crystal & space group & functional & remark & result & expt. \\
\hline
KAuS$_{2}$ & P4/mbm & an independent-particle absorption spectrum (r²SCAN+rVV10, shifted to HSE06's gap) & - & birefringence Δn at 589 nm 0.925; refractive index at 589 nm 2.87; calculated absorption onset relative to the band gap 0.61 eV & - \\
ReNiRu$_{2}$ & Pmm2 & r²SCAN & - & D$_{calc}$ 14.10 g/cm³; atomisation energy per atom 6.16 eV/atom; density of states at the Fermi energy 0.778 per eV per atom & - \\
Cu3TaTe4 & P-43m & PBE & - & static dielectric constant 9.4 & - \\
Rb$_{3}$BrF$_{2}$ & Immm & r²SCAN & - & net magnetic moment μ 0.00 Bohr magnetons per atom & - \\
orthorhombic BaNiO₂ (barium nickel oxide) & No. 63 & r²SCAN+U+rVV10 & - & D$_{calc}$ 6.13 g/cm³; energy above the convex hull of competing phases 32 meV per atom & - \\
KBOF2 & P21/c & r²SCAN+rVV10 & without LO-TO splitting & highest Γ-point phonon frequency 1292 1/cm & - \\
BaCd$_{2}$P$_{2}$ & P-3m1 & HSE06 & - & calculated band-gap energy 1.49 eV & band gap 1.46 eV (powder, photoluminescence) \\
In$_{2}$TiF$_{6}$ & P6$_{3}$mc & r²SCAN & - & net magnetic moment μ 0.00 Bohr magnetons per atom & - \\